Calculated properties

## hexagonal close-packed Re, biaxially strained by +2% in the (11-20) plane
GGA-PBE results
strain component in the direction normal to (11-20): -1.471 %

## In3AlO6 in R3, +0.8% biaxial strain in the (0001) plane
GGA-PBE results
remark: doubtful
hole effective mass (harmonic mean over directions): 2.995 m₀

## Rb2SBr3I3 in R3m, +4.5% shear strain between [0001] and [1-100]
GGA-PBEsol results
remark: doubtful
hole effective mass (harmonic mean over directions): 0.784 m₀

## WNbSe2Te2 in P3m1
PBE+D3(BJ) results
calculated VBM–CBM gap: 0.00 eV

## Zr2NbHfSi4 in Pm
PET-OMat-S (machine-learned potential) results
compression modulus: 152 GPa

## B20 NiSi in P213
LDA results
average DOS within approximately ±0.2 eV of the Fermi level: 0.322 states/eV per atom

## AuAg in Imma
PET-OMat-S (machine-learned potential) results
volume: 17.8 A^3/atom

## TaNbW2Se8 in P-6m2, -1.5% [11-20] uniaxial strain, lateral dimensions fixed
r2SCAN+D3(BJ) results
mean nearest-neighbour (NN) spacing: 2.553 Å
shortest center-to-vertex distance in the Se coordination polyhedron: 2.536 Å
longest Se–X distance (X = first-shell neighbor): 2.578 Å

## Sr2ZrTiO6 in Fm-3m
r2SCAN+rVV10 results
formation energy: -3.57 eV atom⁻¹

## PbSe in Fm-3m, in the unit cell of PbS
PET-MAD-S 1.6 (machine-learned potential) results
Voigt–Reuss–Hill shear modulus: 27.04 GPa
polycrystalline Young's modulus (Hill): 72.28 GPa
c11: 174.8 GPa
c12: 23.05 GPa
c44: 11.21 GPa
Poisson's ratio from the Hill-averaged bulk and shear moduli: 0.336
lab value: unstrained PbSe (Fm-3m): shear modulus = 26.2 GPa (isotropic average of measured elastic constants), Young's modulus = 65.2 GPa (300 K, from measured sound speeds, ultrasonic pulse-echo), C12 = 19.3 GPa (300 K), C44 = 15.91 GPa (298 K), Poisson's ratio = 0.28; unstrained PbSe (rock salt, Fm-3m): C11 = 123.7 GPa (298 K)

## Sn4Ge9Si3 in Cm, biaxially strained by -2% in the (100) plane
GGA-PBE results
longest Sn–X distance (X = first-shell neighbor): 2.788 Å
strain component in the direction normal to (100): 0.862 %

## BiSbS3 in Cm
PBE+D3(BJ) results
hole effective mass (harmonic mean over directions): 0.362 m₀

## In2AsP in P-4m2, [001] axis strained uniaxially by +1%
GGA-PBE results
length of lattice vector a: 4.279 Å
c lattice constant: 6.137 Å
volumetric mass density: 4.957 g/cm^3
mean nearest-neighbour (NN) spacing: 2.618 Å
shortest center-to-vertex distance in the P coordination polyhedron: 2.603 Å
longest P–X distance (X = first-shell neighbor): 2.603 Å

## cubic CaZrO3 in Pm-3m
GW (G0W0 from PBEsol) results
calculated lowest direct bandgap: 5.401 eV

## PtCu in I41/amd
MACE-MPA-0 (machine-learned potential) results
formation energy: -0.12 eV atom⁻¹

## Li6CoMnN4 in I222, biaxially strained by +0.75% in the (001) plane
WC results
remark: doubtful
volume: 8.9 A^3/atom